{"formula": "BaTaRhO6", "sg": "P312", "xc": "PBEsol+SOC", "largest spin moment on one atom [μB]": 1.017, "largest orbital moment on one atom, in size [μB]": 0.036}
{"formula": "ReTe2Cl12", "sg": "P-1, no. 2", "case": "+2.4% uniaxial strain along [001]", "xc": "B1WC", "largest spin moment on one atom [μB]": 2.406}
{"formula": "Cr3Pt4Cu", "sg": "P4/mmm, no. 123", "xc": "PBEsol", "remark": "not the ground state; doubtful: a reported test of magnetic order or of stability may not show what is said of it", "largest spin moment on one atom [μB]": 0.688}
{"formula": "Fe2Ga2S5", "sg": "P-3m1, no. 164", "xc": "LDA", "remark": "not the ground state", "largest spin moment on one atom [μB]": 0.000, "density of states within about 0.2 eV of the Fermi level [states/eV per atom]": 0.905, "spin polarisation near the Fermi level [%]": -64.26}
{"formula": "ScHfCoZn", "sg": "P4mm, no. 99", "case": "spins alternating (100) planes", "xc": "PBEsol", "remark": "doubtful", "largest spin moment on one atom [μB]": 0.000}
{"formula": "Ba2CuOsO6", "sg": "I4/m, no. 87", "case": "-1.5% biaxial strain in the (001) plane", "xc": "HSE06", "remark": "doubtful: the run may have ended in a false, metastable or unconverged electronic or spin state", "largest spin moment on one atom [μB]": 1.379}
{"formula": "Hf2TiVO8", "sg": "Imm2, no. 44", "xc": "r²SCAN", "largest spin moment on one atom [μB]": 0.979}
{"formula": "LiCrTe2", "sg": "P-3m1, no. 164", "case": "spins 120° spiral", "xc": "LDA+U", "largest spin moment on one atom [μB]": 3.487, "energy relative to the parallel start [meV per Cr atom]": -8.306, "experiment": "LiCrTe2 (P-3m1): ordered moment = 2.36 μB (for Cr, 4 K, neutron powder diffraction)"}
{"formula": "CdMoF6", "sg": "R-3", "case": "-0.8% biaxial strain in the (0001) plane", "xc": "PBEsol0", "largest spin moment on one atom [μB]": 1.289}
{"formula": "BaIrPtO6", "sg": "P312, no. 149", "case": "-0.5% biaxial strain in the (0001) plane", "xc": "HSE06", "largest spin moment on one atom [μB]": 1.468, "energy relative to the unstrained cell [meV/atom]": 0.611, "mean in-plane stress, positive in tension [GPa]": -1.120}
{"formula": "Sr3Cr2O8", "sg": "R-3m, no. 166", "xc": "HSE06", "largest spin moment on one atom [μB]": 1.130}
{"formula": "NiNbGe2", "sg": "P4/nmm, no. 129", "case": "spins alternating (100) planes", "xc": "r²SCAN", "largest spin moment on one atom [μB]": 0.038}
{"formula": "LaNiNb2O7Cl", "sg": "P4/mmm, no. 123", "xc": "r²SCAN", "largest spin moment on one atom [μB]": 1.708}
{"formula": "AgCrP2S6", "sg": "P2/c", "case": "+2.4% uniaxial strain along [001]", "xc": "HSE06", "remark": "not the ground state", "largest spin moment on one atom [μB]": 2.921}
{"formula": "Cr2AgSe4", "sg": "Fd-3m, no. 227", "case": "spins parallel", "xc": "PBEsol", "largest spin moment on one atom [μB]": 2.802, "density of states within about 0.4 eV of the Fermi level [states/eV per atom]": 0.409, "spin polarisation near the Fermi level [%]": 62.79}
{"formula": "KGdTe2", "sg": "R-3m, no. 166", "xc": "TM", "largest spin moment on one atom [μB]": 6.759}
{"formula": "MnRe2O8", "sg": "P-3m1, no. 164", "case": "+0.5% biaxial strain in the (0001) plane", "xc": "r²SCAN+rVV10", "remark": "not the ground state", "largest spin moment on one atom [μB]": 4.288, "energy relative to the unstrained cell [meV/atom]": 0.131, "mean in-plane stress, positive in tension [GPa]": 0.271}
{"formula": "PrSeCl", "sg": "P4/nmm, no. 129", "xc": "LC-ωPBE", "largest spin moment on one atom [μB]": 1.889}
{"formula": "NiO", "sg": "R-3m, no. 166", "case": "+1.5% uniaxial strain along [1-100], other dimensions held", "xc": "HSE06", "largest spin moment on one atom [μB]": 1.671, "experiment": "unstrained NiO (NaCl type, rhombohedrally distorted, R-3m): ordered moment = 1.8 μB (for Ni)"}
{"formula": "CrTe2", "sg": "C2/m, no. 12", "case": "spins 120° spiral", "xc": "HSE06", "largest spin moment on one atom [μB]": 3.129}
{"formula": "GdSH", "sg": "P4/nmm", "xc": "PBEsol", "largest spin moment on one atom [μB]": 6.785}
{"formula": "Cs2MnF4", "sg": "I4/mmm", "xc": "PBEsol+SOC", "largest spin moment on one atom [μB]": 4.506, "largest orbital moment on one atom, in size [μB]": 0.001}
{"formula": "CsVAs2O7", "sg": "C2, no. 5", "xc": "PBEsol+SOC", "largest spin moment on one atom [μB]": 1.803, "largest orbital moment on one atom, in size [μB]": 0.066}
{"formula": "CuSeO3", "sg": "P2_1/m, no. 11", "case": "on the lattice of AgSeO3", "xc": "HSE06", "largest spin moment on one atom [μB]": 0.712, "experiment": "unstrained CuSeO3 (monoclinic, P21/c): ordered moment = 0.46 μB (for Cu, 1.5 K, neutron diffraction)"}